First-principles data

PBEsol run on MoSiC2 (P-4m2) finished: K0 = 217 GPa
PBEsol run on Lu3InP (Pm-3m) finished: K0 = 72 GPa
PBEsol run on K2NaAlF6 (Fm-3m) finished: K0 = 50 GPa
PET-OMat-S+D3(BJ) (machine-learned potential) run on BeMoO4 (F-43m) finished: K0 = 80 GPa
PBEsol run on CdPbSnSe3 (P3m1) finished: K0 = 60 GPa
PBEsol run on ordered Zn0.25Hg0.75Te (P-43m) finished: K0 = 44 GPa
PET-OMAD-S (machine-learned potential) run on ScTi2B6 (R-3m) finished: K0 = 203 GPa
PBEsol run on L12 Pd3Au (Pm-3m) finished: K0 = 197 GPa
PET-MAD-S 1.6 (machine-learned potential) run on NbRuPtTi (P4mm) finished: K0 = 188 GPa
PET-OMAD-S (machine-learned potential) run on Ta3HfC4 (I4/mmm) finished: K0 = 290 GPa
MACE-MPA-0 (machine-learned potential) run on Ta2MoN3 (P-6) finished: K0 = 291 GPa
PET-OMAD-S (machine-learned potential) run on InB3P4 (P-43m) finished: K0 = 125 GPa
PBEsol run on pyrite-type OsS2 finished: K0 = 221 GPa
PET-OMAD-S (machine-learned potential) run on PtK2 (Fm-3m) finished: K0 = 10 GPa
PBEsol run on ordered Ga0.5Al0.5P (P3m1) finished: K0 = 86 GPa
PET-OMAD-S (machine-learned potential) run on hexagonal MgB2 finished: K0 = 153 GPa [expt.: bulk modulus 155 GPa (hexagonal MgB2 (AlB2 type), powder, 300 K, synchrotron x-ray diffraction in diamond anvil cell)]